## AuCsBr2Cl [Cm, No. 8], at 2 GPa
PBEsol results
cell parameter a: 10.42 angstrom
b: 10.51 angstrom
unit-cell parameter c: 7.452 angstrom
volumetric mass density: 5.975 g cm⁻³
average nearest-neighbor distance ⟨dNN⟩: 2.678 angstrom
minimum first-shell distance around Cl: 2.345 angstrom

## CdGeS2 [I4/mcm, No. 140]
rev-vdW-DF2 results
cell parameter a: 8.407 angstrom
unit-cell parameter c: 5.867 angstrom
volumetric mass density: 3.991 g cm⁻³
average nearest-neighbor distance ⟨dNN⟩: 2.449 angstrom
minimum first-shell distance around Ge: 2.288 angstrom
first-shell Ge bond distance (max.): 2.288 angstrom

## PbInTi6 [P-6m2, No. 187], -3% biaxial strain in the (11-20) plane
LDA results
cell parameter a: 5.750 angstrom
unit-cell parameter c: 4.552 angstrom
volumetric mass density: 7.451 g cm⁻³
average nearest-neighbor distance ⟨dNN⟩: 2.695 angstrom
minimum first-shell distance around In: 2.824 angstrom
first-shell In bond distance (max.): 3.103 angstrom

## Hf2SrBaO6 [P4/mmm, No. 123], -2% biaxial strain in the (001) plane
PBE results
cell parameter a: 4.082 angstrom
unit-cell parameter c: 8.415 angstrom
volumetric mass density: 8.027 g cm⁻³
average nearest-neighbor distance ⟨dNN⟩: 2.223 angstrom
minimum first-shell distance around Ba: 2.887 angstrom
first-shell Ba bond distance (max.): 2.970 angstrom

## Eu7F12Cl2 [P-6, No. 174]
PBE+U results
cell parameter a: 10.16 angstrom
unit-cell parameter c: 3.973 angstrom

## ZrGeSi [C2/c, No. 15], -1.2% uniaxial strain along [001]
PBEsol results
cell parameter a: 5.133 angstrom
b: 8.761 angstrom
unit-cell parameter c: 5.133 angstrom
volumetric mass density: 6.323 g cm⁻³
average nearest-neighbor distance ⟨dNN⟩: 2.667 angstrom
minimum first-shell distance around Ge: 2.649 angstrom

## Pb2ZrTiO6 (lead zirconate titanate 50/50) [P4/mmm, No. 123]
PBEsol results
cell parameter a: 5.679 angstrom
unit-cell parameter c: 4.056 angstrom
volumetric mass density: 8.245 g cm⁻³
average nearest-neighbor distance ⟨dNN⟩: 2.146 angstrom

## Zn3SSeTe [P3m1, No. 156]
PBE results
cell parameter a: 4.097 angstrom
unit-cell parameter c: 10.04 angstrom
volumetric mass density: 4.947 g cm⁻³
average nearest-neighbor distance ⟨dNN⟩: 2.456 angstrom
minimum first-shell distance around Zn: 2.347 angstrom
first-shell Zn bond distance (max.): 2.660 angstrom

## Ca2AuSbS4 [Pmmm], at 1.5 GPa
PBEsol results
cell parameter a: 3.933 angstrom
b: 5.446 angstrom
unit-cell parameter c: 7.816 angstrom
volumetric mass density: 5.229 g cm⁻³
average nearest-neighbor distance ⟨dNN⟩: 2.719 angstrom
average Ca-site bond length (6 nearest neighbors): 2.757 angstrom

## FeTlSiO4 [P2_13, No. 198]
PBE+U results
cell parameter a: 7.984 angstrom

## Hf3TiC3N [R3m, No. 160]
PBE results
cell parameter a: 3.228 angstrom
unit-cell parameter c: 31.38 angstrom
volumetric mass density: 11.14 g cm⁻³
average nearest-neighbor distance ⟨dNN⟩: 2.249 angstrom
minimum first-shell distance around Ti: 2.215 angstrom
first-shell Ti bond distance (max.): 2.258 angstrom

## Ag3Cu3Sn2 [Pm], +0.8% biaxial strain in the (001) plane
r2SCAN results
cell parameter a: 4.899 angstrom
b: 4.473 angstrom
unit-cell parameter c: 6.090 angstrom
volumetric mass density: 9.357 g cm⁻³
average nearest-neighbor distance ⟨dNN⟩: 2.704 angstrom
minimum first-shell distance around Cu: 2.595 angstrom

## orthorhombic GeS [Pnma]
rev-vdW-DF2 results
cell parameter a: 10.60 angstrom
b: 3.685 angstrom
unit-cell parameter c: 4.282 angstrom
volumetric mass density: 4.156 g cm⁻³
average nearest-neighbor distance ⟨dNN⟩: 2.458 angstrom
closest interatomic contact involving germanium: 2.458 angstrom
measured: a = 10.47, b = 3.64, c = 4.3 Å (295 K, on the paper's own axes), density = 4.2 g/cm³ (orthorhombic, B16 type)

## PbSiSb2 [R3m, No. 160]
rev-vdW-DF2 results
cell parameter a: 4.160 angstrom
unit-cell parameter c: 28.12 angstrom
volumetric mass density: 5.660 g cm⁻³
average nearest-neighbor distance ⟨dNN⟩: 2.700 angstrom

## GaIn3As2Sb2 [R3m, No. 160]
PBE results
cell parameter a: 4.462 angstrom
unit-cell parameter c: 43.76 angstrom
volumetric mass density: 5.333 g cm⁻³
average nearest-neighbor distance ⟨dNN⟩: 2.690 angstrom

## Ge5S2Se3 [C2/m]
r2SCAN results
cell parameter a: 12.97 angstrom
b: 3.911 angstrom
unit-cell parameter c: 9.563 angstrom
volumetric mass density: 5.225 g cm⁻³
average nearest-neighbor distance ⟨dNN⟩: 2.724 angstrom
β (conventional cell): 119.5 degrees